Simulation summary

1. CrB-type GeY, +1.6% biaxial (001) strain at constant perpendicular cell length: HSEsol calculated energy band gap 0.00 eV; vs experimental value: unstrained GeY (Cmcm): band gap 0 eV (metallic, no gap)
2. tetragonal FeIr2Rh (I-4m2, No. 119), under an applied pressure of 6 GPa: r2SCAN meta-GGA (remark: without LO-TO splitting) ω_max(Γ) 224 cm^-1
3. trigonal Al2Ru3Sn (P-3m1, No. 164), same cell size and shape as Fe3Al2Sn: optB88-vdW average DOS within approximately ±0.2 eV of the Fermi level 0.590 states/eV per atom
4. tetragonal P2ScTi2Zr (I4mm, No. 107): PBEsol+U+SOC calculated energy band gap 0.00 eV
5. BaLa2Zn3 (P4/mmm): r2SCAN+SOC average DOS within approximately ±0.2 eV of the Fermi level 0.789 states/eV per atom
6. rhombohedral CdGaPSe (R3m, No. 160): r2SCAN meta-GGA atomic volume 24.0 Å^3/atom
7. tetragonal BLaPtRh2 (P4/mmm, No. 123): PET-OMat-S (machine-learned potential) shear modulus (VRH average) 51.80 GPa, VRH-averaged elastic modulus E 140.7 GPa, second-order elastic constant C11 247.3 GPa, second-order elastic constant C12 133.5 GPa, second-order elastic constant C13 110.9 GPa, second-order elastic constant C33 284.1 GPa
8. orthorhombic MgO4SnZn (Imma, No. 74): MACE-MPA-0+D3(BJ) (machine-learned potential) atomic volume 11.7 Å^3/atom
9. orthorhombic Pt2Ta (Immm, No. 71): MACE-MPA-0 (machine-learned potential) (remark: doubtful: it relaxed to a cell whose proportions differ from the given one's by over 8%) atomic volume 16.3 Å^3/atom; vs experimental value: Pt2Ta (Cmcm): volume 15.90 Å³/atom (diffraction)
10. CoPt2Fe2 (I4mm): r2SCAN meta-GGA average DOS within approximately ±0.2 eV of the Fermi level 0.496 states/eV per atom, spin polarization P close to the Fermi level -53.87 %, maximum atom-resolved spin moment 3.341 μ_B
11. RuAl2 (Fddd): PBEsol+DMFT maximum long-time d-shell magnetic moment in the paramagnetic phase 0.022 μ_B, maximum short-time (τ = 0) d-shell moment 1.401 μ_B
12. monoclinic HfSe2TaTe2 (P2/m, No. 10): rVV10 atomic volume 26.9 Å^3/atom
13. BaCaGe2O6 (Fm-3m), on the lattice of BaSrGe2O6: HSE12 calculated lowest direct bandgap 2.150 eV
14. orthorhombic Ge2Si2VW (Amm2, No. 38): DFT (PBEsol) vL (polycrystal) 6.679 km/s, aggregate shear-wave velocity VS 4.157 km/s, Debye temperature from elastic wave velocities 568.8 K
15. Sr4Au4As3P (Imm2), -1% biaxial strain in the (001) plane: HSE06 hybrid DFT atomic volume 25.8 Å^3/atom
16. hexagonal CMo2Sn (P-6m2, No. 187): HSE06 hybrid DFT enthalpy of formation 0.25 eV atom⁻¹
17. CrB-type BNb, +1.6% biaxial (001) strain at constant perpendicular cell length: HSE06 hybrid DFT lowest optical phonon frequency at Γ (imaginary shown as negative) 201.5 cm^-1
18. Ru2AlSn (P4/mmm): DFT (PBEsol) atomic volume 14.7 Å^3/atom
19. monoclinic Al2BrCuSe3 (Cm, No. 8), same cell size and shape as CuAl2Se3I: HSE06 hybrid DFT calculated lowest direct bandgap 2.361 eV
20. orthorhombic Al3N4Sc (Amm2, No. 38), under biaxial strain of +1% in the (010) plane: GLLB-SC calculated lowest direct bandgap 5.596 eV
21. tetragonal Al2TiZr (P4/mmm, No. 123): r2SCAN meta-GGA ρ 4.532 g/cm3, average nearest-neighbor distance 2.914 angstrom, Zr–neighbour distance averaged over the 12 closest atoms 2.924 angstrom
22. tetragonal Al3BNi8 (P422, No. 89): MACE-MPA-0 (machine-learned potential) (remark: without LO-TO splitting) ω_max(Γ) 518 cm^-1
23. monoclinic Ge10PbSn (Cm, No. 8): DFT (PBEsol) atomic volume 25.2 Å^3/atom
24. tetragonal O5Ti4 (I4/m, No. 87): HSE06 hybrid DFT (remark: doubtful) lowest optical phonon frequency at Γ (imaginary shown as negative) -213.7 cm^-1